First-principles data

formula, symmetry, system, method, computed smallest direct gap [eV], experimental value
hexagonal diamond (C), -, -, DFT-PBE, 4.971, "C (diamond, Fd-3m): smallest direct gap 7.02 eV (single crystal, 295 K, type IIb, optical)"
beta-NaS, P63/mmc, +2% biaxial strain in the (0001) plane, GLLB-SC, 2.952, -
MoSeTe, P-6m2, -, LDA (VWN), 0.605, -
Sc2LuAlO6, P-6m2, -, DFT-HSE06, 5.298, -
gallium aluminum nitride (Ga2AlN3), P63mc, -, HSE06@PBE, 3.842, "Ga2AlN3 (alloy, P63mc): band gap 4.09 eV (film, photoluminescence peak)"
Cs2NaSbCl6 double perovskite, -, -, B3LYP, 4.549, -
ordered Mg0.5Zn0.5F2, Cmmm, shear strain of +1.5% between the [010] and [001] directions, GW (G₀W₀@PBE), 8.849, -
KCaCO3F, P-6m2, -2.4% biaxial strain parallel to (0001), GLLB-SC, 8.583, -
ordered Hf0.5Ti0.5O2, P21/m, -, HSEsol, 5.023, -
w-AlN, -, -, DFT-PBEsol, 3.968, "band gap 6.2 eV (2H, 300 K)"
Bi2Se2Te, -, free-standing 2D crystal, RPBE, 1.231, -
ordered Hf0.5Zr0.5O2, R-3m, -, AM05, 3.624, -
K2Zn6O7, P42/mnm, -0.8% biaxial strain in the (001) plane, HSE06@PBE, 2.596, -
cesium lanthanum sulfide (CsLaS2), R-3m, -, HSE06@PBE, 3.516, -
Ga2AlAs2Sb, I-4m2, -, DFT-HSE06, 0.953, -
ordered Ge0.75Si0.25, P63mc, -0.8% biaxial strain parallel to (0001), DFT-PBEsol, 0.249, -
ordered Sn0.25Si0.75, P3m1, -, LAK, 0.685, -
Cd2Mg2S3Te, P3m1, -, PBE+D3(BJ), 0.390, -
ordered Hf0.5Zr0.5Cl4, P2, +1.5% biaxial strain parallel to (001), HSE06@PBE, 5.266, -
ZnHgSSe, Pmm2, "(001) biaxial strain, ε_∥ = +3%, ε_⊥ = 0", DFT-HSE06, 0.951, -
rutile ZnF2, P42/mnm, +1.6% uniaxial strain along [100], GW (G₀W₀@PBE), 6.877, unstrained ZnF2 (P42/mnm): band gap 7.0 eV
ordered GeS0.5Se0.5, Pmn21, +0.8% biaxial strain parallel to (010), HSE06@PBE, 1.591, "unstrained GeS0.5Se0.5 (alloy, Pnma): smallest direct gap 1.38 eV (polarised absorption and photoreflectance)"
calcium magnesium antimonide (CaMg2Sb2), P-3m1, -, DFT-r2SCAN, 1.997, -
wurtzite CdSe, P63mc, +2% axial strain along [0001] at fixed cross-section, DFT-PBEsol, 0.462, "unstrained CdSe (α, P63mc): band gap 1.74 eV (298 K)"